First-principles data

At the DFT-r2SCAN level, monoclinic MgCu2GeTeSe3 (Cm, No. 8) shows a formation energy of -0.51 eV per atom.

According to perturbation theory (r²SCAN), rock-salt MgS (Fm-3m) (temperature: 300, bands: hse06, carriers: holes, doping: 19) has an electronic permittivity, as AMSET was given it of 4.9.

At the DFT-r2SCAN level, rhombohedral Be3CdS4 (R3m, No. 160) shows a density of 3.30 g/cm³, an energy above competing phases of 114 meV/atom and a cohesive energy of 4.04 eV/atom.

At the perturbation theory (r²SCAN) level, rhombohedral SnP2Se6 (R3, No. 146) shows an electronic permittivity, as AMSET was given it of 8.2.

At the r²SCAN+rVV10 level, trigonal Hf2ScN3 (P-3m1, No. 164) shows a net magnetic moment of 0.00 μB per atom.

According to DFT-r2SCAN, orthorhombic Ni13Co3 (Amm2, No. 38) has a density of 9.24 g/cm³, an energy above competing phases of 38 meV/atom, a cohesive energy of 4.64 eV/atom and a states at Fermi level of 1.31 per eV per atom.

According to DFT-HSE06, monoclinic SnLi2S3 (C2/c, No. 15) has a theoretical least direct gap of 2.35 eV. Experiment gives it a band gap of 2.38 eV.

At the DFT-r2SCAN level, Ti3IrO (Cmcm) shows a density of 8.71 g/cm³, an energy above competing phases of 0 meV/atom, a cohesive energy of 6.39 eV/atom and a states at Fermi level of 0.66 per eV per atom.